First-principles data

crystal & space group & case & functional & result & observed \\
\hline
CdSeMoO6 & - & ultrathin sheet, ε_biax = -3% in plane & rSCAN & valence band maximum below the vacuum level 8.96 eV & - \\
IrCu5Al6 & Pmmm, no. 47 & - & MACE-MPA-0 (machine-learned potential) & V/N 13.3 Å³/atom & - \\
Y2GaAlO6 & P-6m2, no. 187 & - & SevenNet-l3i5 (machine-learned potential) & modulus of rigidity (Hill average) 71.66 GPa; VRH Young's modulus 188.0 GPa; C11 231.9 GPa; C12 114.5 GPa; C13 141.8 GPa; C33 243.8 GPa & - \\
nickel monoaluminide & Pnma, no. 62 & - & DFT-r2SCAN & density of electronic states g(E) within roughly 0.2 eV on either side of the Fermi level 0.338 states/eV per atom & - \\
muriate of potash & Fm-3m, no. 225 & at 3 GPa & DFT (LDA) & m_e* 0.40 mₑ & KCl (rock salt, Fm-3m) at ambient pressure: electron mass 0.92 m_e (polaron mass) \\
Al4PAs2Sb & Pmm2, no. 25 & - & GW (G₀W₀@PBE) & theoretical bandgap 1.34 eV & - \\
boron nitride & P-6m2, no. 187 & - & HSE06@PBE & theoretical bandgap 5.68 eV & optical gap 6.04 eV (deep-UV cryogenic micro-photoluminescence of the exciton) \\
In3GaN4 & Pm, no. 6 & biaxially strained by -1% in the (001) plane & PBEsol+D3(BJ) & V/N 14.2 Å³/atom & - \\
Ga4TeSe3 & P3m1, no. 156 & -1.5% [1-100] uniaxial strain & PET-OMAD-S+D3(BJ) (machine-learned potential) & V/N 23.9 Å³/atom & - \\
SiGe & Pmm2, no. 25 & +2.4% biaxial strain parallel to (001), zero out-of-plane strain & PET-OMat-S (machine-learned potential) & softest optical mode frequency at q = 0 (negative if unstable) 98.23 cm^-1 & - \\
Bi2Se & P-3m1, no. 164 & biaxially strained by +2.4% in the (10-10) plane & SevenNet-l3i5 (machine-learned potential) & energy relative to the unstrained structure 5.334 meV per atom; mean in-plane stress (negative in compression) 1.077 GPa & - \\
HgZn2Sn & F-43m, no. 216 & at 4 GPa & r2SCAN+D3(BJ) & average band velocity magnitude at E_F 12.35 10⁵ m/s & - \\